## barium nickelate in P63mc, no. 186
DFT-PBEsol results
mean atomic volume: 12.9 A^3/atom
expt.: volume 13.20 Å³/atom (diffraction)

## BeGa2Te4 in I-4
DFT-PBEsol results
mean atomic volume: 27.8 A^3/atom